formula & space group & system & method & remark & result & experiment \\
\hline
LaYAl$_2$O$_6$ & R32 & Cd at the Al position, 1 out of 8 & PBE & - & net magnetic moment of the simulation cell (spin only) 1 μB; maximum atom-resolved spin moment 0.107 μB & - \\
Al5P2As2Sb & Imm2 & Ge substituting for P (site 1 of 2), 1 in 6 & r2SCAN & - & length of lattice vector a 4.003 angstrom; b-axis length 4.011 angstrom; c lattice constant 28.99 angstrom; average bond length at the dopant site (4 nearest neighbors) 2.433 angstrom; relative change in mean atomic volume 0.915 % & - \\
Mo$_2$STe$_3$ & P$\bar{3}$m1 & P at the S position, with 16.7% phosphorus & LDA & doubtful & net magnetic moment of the simulation cell (spin only) 0.109 μB; maximum atom-resolved spin moment 0.018 μB & - \\
alpha-cristobalite SiO2 & P41212 & (001) surface, 8.6 Å film & PBE & - & calculated smallest valence-to-conduction band gap at the same k-point 3.854 eV & bulk SiO2 (P42/mnm): optical gap 8.75 eV (single crystal, 290 K, optical absorption threshold) \\
ScAgP2S6 & P-31c & sheet, 1 layer & HSE06 & - & calculated smallest valence-to-conduction band gap at the same k-point 3.104 eV & - \\
zinc-blende aluminum phosphide(110) slab & F$\bar{4}$3m & 13.6-Å-thick slab & PBE0@PBE & - & calculated smallest valence-to-conduction band gap at the same k-point 2.792 eV & bulk AlP (F-43m): smallest direct gap 3.62 eV (experimental value from Madelung's handbook) \\
ScAl$_7$N$_8$ & Cm & Hg at the Al position (site 3 of 5), with 14.3% mercury & PBE0 & - & calculated largest gap near E$_F$ 2.457 eV; calculated ε(lowest unoccupied) − ε(highest occupied) 0.000 eV; net magnetic moment of the simulation cell (spin only) 1 μB; maximum atom-resolved spin moment 0.224 μB & - \\
hexagonal close-packed iridium & - & neutral Ir self-interstitial, 36-site supercell, all Δμ = 0 relative to the elemental phases & PBEsol & - & formation enthalpy 10.17 eV & - \\
TiMoRe$_2$(110) slab & Fm$\bar{3}$m & 8.8-Å-thick slab & PBEsol & - & density of states N(E) averaged over approximately E$_F$ ± 0.2 eV 0.857 states/eV per atom & - \\
LiMgAs(100) slab & P4/nmm & 7.9-Å-thick slab & PBEsol & - & average nearest-neighbour interatomic distance 2.521 angstrom; geometric slab thickness excluding atomic radii 6.315 angstrom; minimum nearest-neighbour distance 2.447 angstrom & - \\
wurtzite ZnS & P63mc & - & PBEsol+D3(BJ) & doubtful: it includes the strain energy of another functional's geometry & formation enthalpy -0.87 eV atom⁻¹ & ZnS (phase not stated): formation enthalpy -202.9 kJ/mol (298 K) \\
hcp lead(0001) slab & - & 8.8-Å-thick slab & WC & - & surface energy 0.49 J/m^2 & Pb (Fm-3m): mean surface energy 0.56 J/m² (generally measured just below melting point) \\